{"formula": "SnCu3(0001) slab", "sg": "#194", "case": "slab thickness = 8.5 Å", "xc": "DFT (r2SCAN)", "remark": "doubtful", "electron work function [eV]": 4.57}
{"formula": "Ge(0001) slab", "sg": "#194", "case": "slab thickness = 17.4 Å", "xc": "r²SCAN+SOC", "electron work function [eV]": 4.27, "expt.": "Ge (Fd-3m): work function = 4.62 eV (mean of literature values)"}
{"formula": "ordered NiGe0.5Si0.5", "case": "(010) slab, slab thickness of about 12 Å, indexed in the ordered cell, Ge atoms nearest the surface replaced with Ti", "xc": "DFT-PBE", "electron work function [eV]": 4.11}
{"formula": "HfSSe", "case": "iodine atom occupying a sulfur lattice site in a sheet, I doping level: 8.33%", "xc": "DFT-PBE", "electron work function [eV]": 4.93}
{"formula": "B2 MnNi(110) slab", "sg": "#221", "case": "slab thickness = 6.1 Å", "xc": "revPBE", "electron work function [eV]": 4.24}
{"formula": "B1 LaSe(001) slab", "case": "slab thickness = 15.3 Å", "xc": "PBE+SOC", "electron work function [eV]": 2.50}
{"formula": "Al(110) slab", "sg": "#225", "case": "slab thickness = 4.3 Å", "xc": "DFT-PBE", "electron work function [eV]": 4.18, "expt.": "work function = 4.3 eV (fcc, (110) face, ultraviolet photoemission)"}
{"formula": "MoWNb(010) slab", "sg": "#42", "case": "slab thickness = 11.3 Å", "xc": "DFT-PBEsol", "electron work function [eV]": 4.65}
{"formula": "TiSi(010) slab", "sg": "#65", "case": "slab thickness = 8.4 Å", "xc": "r²SCAN+rVV10", "electron work function [eV]": 3.61}
{"formula": "ordered Hf0.5Ti0.5Si(010) slab", "sg": "#26", "case": "slab thickness = 5.1 Å", "xc": "vdW-DF-cx", "electron work function [eV]": 3.94}
{"formula": "Heusler AlRu2Nb(110) slab", "case": "slab thickness = 8.6 Å", "xc": "DFT (LDA)", "electron work function [eV]": 4.75}
{"formula": "Ta2Co", "sg": "I4/mcm", "case": "(101) surface, 5.8 Å film", "xc": "DFT-PBE", "electron work function [eV]": 4.21}
{"formula": "NbSi2", "case": "(0001) film, about 9 Å thick, with Cr for the outermost Nb", "xc": "DFT-PBE", "electron work function [eV]": 4.47}
{"formula": "PtHfSi(001) slab", "sg": "#62", "case": "slab thickness = 18.7 Å", "xc": "DFT-PBEsol", "electron work function [eV]": 4.25}
{"formula": "TiGeSi", "case": "(010) slab, ca. 9 Å thick, in the ordered crystal's own setting", "xc": "DFT-PBEsol", "electron work function [eV]": 3.86}
{"formula": "NbSSe", "sg": "#156", "case": "2D sheet, thickness of 2 layers", "xc": "PBE+D3(BJ)", "remark": "doubtful", "electron work function [eV]": 4.91}
{"formula": "Y3Si2I(11-20) slab", "sg": "#164", "case": "slab thickness = 6.2 Å", "xc": "DFT-PBEsol", "electron work function [eV]": 3.53}
{"formula": "NbTa5(100) slab", "sg": "#10", "case": "slab thickness = 5.7 Å", "xc": "DFT (r2SCAN)", "electron work function [eV]": 3.62}
{"formula": "Pb4AuRh(100) slab", "sg": "#97", "case": "slab thickness = 10.4 Å", "xc": "DFT-PBE", "electron work function [eV]": 3.64}
{"formula": "RuIrSi2", "sg": "P4/mmm", "case": "(110) surface, 14.8 Å film", "xc": "DFT-PBEsol", "electron work function [eV]": 4.90}
{"formula": "B20 MnSi(001) slab", "case": "slab thickness = 9.0 Å", "xc": "PW91", "electron work function [eV]": 4.31}
{"formula": "VMo4", "sg": "Fmmm", "case": "(010) surface, 6.7 Å film", "xc": "vdW-DF-cx", "electron work function [eV]": 4.50}
{"formula": "D024 Pd3Hf(0001) slab", "case": "slab thickness = 20.9 Å", "xc": "DFT (r2SCAN)", "electron work function [eV]": 4.83}
{"formula": "rutile WO2", "sg": "P42/mnm", "case": "(110) surface, 7.0 Å film", "xc": "DFT-PBEsol", "electron work function [eV]": 5.37, "expt.": "WO2 (P21/c): work function = 4.95 eV"}